DFT results

Q: What does HSE06@PBE give for MgSiO3 (Cm) (at 10 GPa)?
A: The calculated E_g is 4.1 eV.
Experiment gives MgSiO3 (enstatite, Pbca) at ambient pressure a band gap of 8.8 eV (300 K, normal-incidence specular reflectance).

Task: estimate the DFT-LDA result for a sheet of Y2Te2Se.
Answer: calculated E_g 0.7 eV

Task: estimate the DFT (PBE) result for In2CdGeO6 (P-6m2) (on the lattice of ZnIn2GeO6).
Answer: calculated E_g 0.0 eV

Task: estimate the r2SCAN meta-GGA result for B1 indium mononitride.
Answer: calculated E_g 0.4 eV
In experiments on InN (P63mc), the band gap is 0.69 eV.

Q: What does HSE06@PBE give for Zn2CdMg3O6 (Cm) (+1.2% biaxial strain in the (001) plane)?
A: The calculated E_g is 3.2 eV.

Task: estimate the GW (G0W0@PBEsol) result for ordered Mg0.5Zn0.5O (P-6m2).
Answer: calculated E_g 3.0 eV
Experiment gives Mg0.5Zn0.5O (alloy, P63mc) a band gap of 4.5 eV (film).

Task: estimate the r2SCAN meta-GGA result for β-AuTi3 (Pm-3n).
Answer: calculated E_g 0.0 eV
When it is measured, the band gap is 0 eV (A15, a metal, no gap).

Q: What does optB86b-vdW give for ZrSSe (P3m1)?
A: The calculated E_g is 0.2 eV.
Experiment gives ZrSSe (alloy, P-3m1) a band gap of 1.32 eV (optical absorption).

Task: estimate the HSE06@PBE result for ordered Hf0.5Zr0.5O2 (P-4m2).
Answer: calculated E_g 6.3 eV

Q: What does PBE0@PBE give for ordered Hf0.25Zr0.75O2 (Pmm2) (+2.4% biaxial strain in the (100) plane)?
A: The calculated E_g is 6.9 eV.

Q: What does PBEsol0 give for ordered Cd0.5Zn0.5O (R3m) (-1% biaxial strain in the (0001) plane)?
A: The calculated E_g is 1.9 eV.

Q: What does HSE06@PBE give for zinc-blende ZnO?
A: The calculated E_g is 2.3 eV.
When ZnO (F-43m) is measured, the band gap is 3.27 eV (zinc blende).

Q: What does PBE0 give for CdGeSi2O7 (C2) (on the lattice of CdSnSi2O7)?
A: The calculated E_g is 4.3 eV.

Task: estimate the revPBE result for Zn5La (P6/mmm).
Answer: calculated E_g 0.0 eV

Q: What does RPBE+D3 give for Sn2S2SeTe (P3m1) (+1% biaxial strain in the (0001) plane)?
A: The calculated E_g is 0.0 eV.

Task: estimate the r2SCAN meta-GGA result for VNb2HfO8 (Cmmm).
Answer: calculated E_g 0.0 eV

Task: estimate the DFT (PBEsol) result for a sheet of PtS2 (platinum disulphide).
Answer: calculated E_g 1.8 eV

Q: What does DFT (PBE) give for ZrHfNO (R3m)?
A: The calculated E_g is 0.0 eV.

Q: What does r2SCAN meta-GGA give for WTiSi2 (Pmc21) (-1.5% uniaxial strain along [010])?
A: The calculated E_g is 0.0 eV.

Task: estimate the r2SCAN+rVV10 result for Cr5Se8 (P-3m1) (at 2 GPa).
Answer: calculated E_g 0.0 eV

Q: What does r2SCAN meta-GGA give for SnSb2Se2Te2 (R-3m) (+0.8% biaxial strain in the (0001) plane)?
A: The calculated E_g is 0.0 eV.

Task: estimate the HSE06 hybrid DFT result for ordered Sn0.25Si0.75O2 (C2/m) (at 3 GPa).
Answer: calculated E_g 5.5 eV

Q: What does HSE06 hybrid DFT give for Ge2BiGaTe5 (P3m1) (-4.5% biaxial strain in the (0001) plane)?
A: The calculated E_g is 0.0 eV.

Q: What does HSE06 hybrid DFT give for a sheet of MoS2 (moly disulfide)?
A: The calculated E_g is 2.3 eV.